DFT results

crystal	symmetry	system	measured	method	remark	result
ordered Ga0.5Al0.5N	P3m1	-	Ga0.5Al0.5N (alloy, P63mc): electronic permittivity = 4.4 (film, in the basal plane, infrared ellipsometry)	GGA-PBE	-	lowest zone-center optical phonon frequency (negative if imaginary) 182.8 cm-1; average high-frequency dielectric constant 5.160; directionally averaged long-wavelength refractive index 2.272; birefringence (ne − no) 0.040
Zr3CN2	Immm	-1% uniaxial strain along [001]	-	GGA-PBEsol	-	mean atomic volume 12 Å^3/atom
SnAs2Se2Te2	R3m	keeping the SnSb2Se2Te2 lattice	-	LDA	doubtful	density of states within about 0.2 eV of the Fermi energy 0.068 states/eV per atom
Co4NbTi	Pmma	-	-	GGA-PBE	-	density of states within about 0.4 eV of the Fermi energy 1.450 states/eV per atom; spin polarization P close to the Fermi level -5.97 %; maximum site-projected spin moment 0.222 μ_B
CoFe2Mn	Cmmm	biaxially strained by +3% in the (100) plane	-	PET-OMat-S (machine-learned potential)	-	mean atomic volume 12 Å^3/atom
half-Heusler LiMgP	F-43m	-0.5% uniaxial strain along [110]	-	r²SCAN	-	computed lowest direct bandgap 3.141 eV
TiSiO4	C2	+2% biaxial strain in the (001) plane	-	GGA-PBEsol	-	computed lowest direct bandgap 3.785 eV
In3PdNi2	Cmmm	-	-	GGA-PBEsol	-	density of states within about 0.2 eV of the Fermi energy 0.493 states/eV per atom
Al8Cu3Ru	C222	biaxially strained by +1% in the (010) plane	-	PET-MAD-S 1.6 (machine-learned potential)	-	mean atomic volume 15 Å^3/atom
ordered MoSe1.5Te0.5	P3m1	-3% biaxial strain parallel to (0001), zero out-of-plane strain	MoSe1.5Te0.5 (alloy, P63/mmc): optical gap = 1.42 eV (1 layer, photoluminescence peak)	HSE	-	computed energy gap 1.0 eV
AlGaInN3	Cm	biaxially strained by +3% in the (001) plane	-	GGA-PBEsol	-	hole effective mass (harmonic mean over directions) 0.410 m_e; total energy per atom referenced to zero strain 19.00 meV per atom; ⟨σ∥⟩ (tension positive) 8.090 GPa
MoPbSr2O6	Fm-3m	-	-	GGA-PBE	doubtful: the gap is so narrow that the bands may be inverted	conduction-band effective mass 1.46 m_e
ordered W0.5Mo0.5S1.5Te0.5	P3m1	biaxially strained by -4.5% in the (0001) plane	-	MACE-MPA-0+D3(BJ) (machine-learned potential)	-	mean atomic volume 18 Å^3/atom
AlN	-	nanosheet, under an in-plane biaxial strain of +1.6%	-	PET-OMat-S (machine-learned potential)	-	lowest zone-center optical phonon frequency (negative if imaginary) 392.9 cm-1
VTl3Se4	I-43m	-4.5% biaxial strain parallel to (001), zero out-of-plane strain	-	GGA-PBEsol	-	total energy per atom referenced to zero strain 29.26 meV per atom; ⟨σ∥⟩ (tension positive) -3.927 GPa
AuCoTe4	P21/c	-	-	r²SCAN	-	density of states within about 0.4 eV of the Fermi energy 0.459 states/eV per atom
Ge2N2O	Cmc21	-	-	GGA-PBE	doubtful	E_f -0.5 eV per atom
wurtzite CdTe	-	under 1 GPa pressure	CdTe (F-43m) at ambient pressure: highest zone-centre phonon = 141 cm⁻¹ (Raman scattering)	GGA-PBE	without LO-TO splitting	highest phonon wavenumber at q = 0 (without LO–TO splitting) 142 cm-1
BiFePbBaO6	F-43m	-	-	MACE-MPA-0 (machine-learned potential)	without LO-TO splitting	highest phonon wavenumber at q = 0 (without LO–TO splitting) 618 cm-1
ordered PbZr0.5Hf0.5O3	Pmm2	+0.8% uniaxial deformation along [001]	-	GGA-PBE	-	d_max from O to its first coordination shell 2.112 angstrom; average Poisson strain -0.223 %
ordered MgS0.5Te0.5	P3m1	-	-	GGA-PBE	without LO-TO splitting	highest phonon wavenumber at q = 0 (without LO–TO splitting) 335 cm-1
AlPO4	I-4	biaxially strained by +2% in the (001) plane	-	r²SCAN+D4	-	computed lowest direct bandgap 6.398 eV
Ru2ScKO6	P4/mmm	-	-	MACE-MPA-0 (machine-learned potential)	-	E_f -1.6 eV per atom
VGaAg2Te4	I-4	-	-	PET-OMat-S (machine-learned potential)	without LO-TO splitting	highest phonon wavenumber at q = 0 (without LO–TO splitting) 242 cm-1